Experiment gives Nb3Au (Pm-3n) a volume of 17.56 Å³/atom (diffraction).
Task: estimate the DFT (r2SCAN) result for cubic Nb3Au in Pm-3n.
Answer: volume 17.8 Å³ per atom

Task: estimate the DFT (r2SCAN) result for monoclinic Ca2CrRe2O12 in C2/c.
Answer: formation energy -2.26 eV per atom

Task: estimate the r2SCAN+rVV10 result for monoclinic NaGdAg8Cd2Sn4Se8S8 in C2 (remark: the magnetic order is undecided).
Answer: largest atomic moment 6.96 μB, magnetisation 0.10 T and lead of parallel spins over the best other order -1 meV per magnetic atom

Task: estimate the the study of doping limits (r2SCAN, against HSE06's band edges) result for orthorhombic RuOsSi3 in Pbcn.
Answer: p-type doping limit above the valence-band top 0.18 eV and n-type doping limit below the conduction-band bottom 0.11 eV